Task: estimate the DFT-LDA result for trigonal LaNdO3 (lanthanum neodymium oxide) [P3m1].
Answer: calculated band gap 0.00 eV

Q: What does PBE+D3(BJ) give for rhombohedral In2STe2 [R3m]?
A: The calculated band gap is 0.00 eV.

Q: What does GW (G₀W₀@LDA) give for tetragonal Al2AsSb [P-4m2]?
A: The calculated band gap is 1.12 eV.

Task: estimate the HSE06@PBE result for GaAlN2 [I41/amd].
Answer: calculated band gap 3.06 eV

Q: What does HSE06 hybrid DFT give for tetragonal KLaZr2Se6 (potassium lanthanum zirconium selenide) [P4/mmm] (at 1.5 GPa) (remark: doubtful: the step to a band edge, which was taken from another method's bands, may not hold here)?
A: The calculated band gap is 0.39 eV.

Task: estimate the DFT (PBE) result for cubic CrNbO6PbSr [F-43m] (-2.25% biaxial strain in the (001) plane).
Answer: calculated band gap 0.47 eV

Q: What does GW (G₀W₀@PBE) give for monoclinic Ge3SSe3Sn [Pm]?
A: The calculated band gap is 0.93 eV.

Q: What does PBE0@PBE give for monoclinic SnPtS4 (tin platinum sulfide) [P2/m] (-0.5% biaxial strain in the (100) plane)?
A: The calculated band gap is 2.01 eV.

Task: estimate the HSE06@PBE result for trigonal Hf3S4Se2 [P-3m1].
Answer: calculated band gap 1.31 eV

Q: What does DFT-LDA give for monoclinic Nb3MoS8 (niobium molybdenum sulfide) [Cm] (-2.4% biaxial strain in the (100) plane)?
A: The calculated band gap is 0.00 eV.

Q: What does r2SCAN meta-GGA give for RuNi2Cu [P-6m2]?
A: The calculated band gap is 0.00 eV.

Task: estimate the PBE0@PBE result for cubic Cs4SnS4 (cesium tin sulfide) [P-43m].
Answer: calculated band gap 4.23 eV

Q: What does PBE+D3(BJ) give for BiSb [R3m] (remark: doubtful: so small a gap may close between the k-points)?
A: The calculated band gap is 0.03 eV.

Q: What does HSE06 hybrid DFT give for tetragonal Ba2SrZr3O9 (barium strontium zirconium oxide) [P4/mmm]?
A: The calculated band gap is 4.67 eV.

Task: estimate the DFT (PBEsol) result for TiC [P3m1].
Answer: calculated band gap 0.00 eV

Task: estimate the DFT (PBE) result for tetragonal Au-Zn compound AuZn2 [I4/mmm] (+1.5% uniaxial strain along [110]).
Answer: calculated band gap 0.00 eV

Q: What does HSE06@PBE give for wurtzite indium phosphide [P63mc] (+1.6% uniaxial strain along [1-100])?
A: The calculated band gap is 1.34 eV.
In the lab, InP (P63mc) shows a band gap of 1.42 eV (nanostructure, 300 K, photoluminescence).

Q: What does HSE06 hybrid DFT give for trigonal CGeOSr [P3m1]?
A: The calculated band gap is 1.93 eV.

Q: What does PBE+D3(BJ) give for monoclinic Pt2SSe3 [P2/m] (-1.5% uniaxial strain along [010])?
A: The calculated band gap is 0.00 eV.

Q: What does HSE03 give for trigonal Ge7Sn [P3m1] (-1.5% biaxial strain in the (0001) plane)?
A: The calculated band gap is 0.00 eV.
Experimentally, Ge7Sn (alloy, Fd-3m) has a band gap of 0.46 eV (film, 295 K, photoluminescence peak).

Task: estimate the GW (G₀W₀@PBE) result for monoclinic SSeSn [Cc].
Answer: calculated band gap 2.01 eV
Experiment gives SSeSn (alloy, P-3m1) a band gap of 1.59 eV (nanostructure, diffuse reflectance).

Q: What does GW (G₀W₀@PBE) give for monoclinic GeSi [Cm]?
A: The calculated band gap is 0.92 eV.
Measurements on Si0.5Ge0.5 (alloy, amorphous) find an optical gap of 1.43 eV (film, hydrogenated a-Si,Ge:H, about 50 at.% Ge, magnetron sputtered, Tauc plot).

Task: estimate the HSE06@PBE result for Ga5AlP6 [P3m1].
Answer: calculated band gap 2.29 eV

Task: estimate the SCAN result for α-manganese telluride [P63/mmc] (-2% biaxial strain in the (0001) plane).
Answer: calculated band gap 0.40 eV
When unstrained MnTe (NiAs type, P63/mmc) is measured, the optical gap is 1.3 eV (approximate value).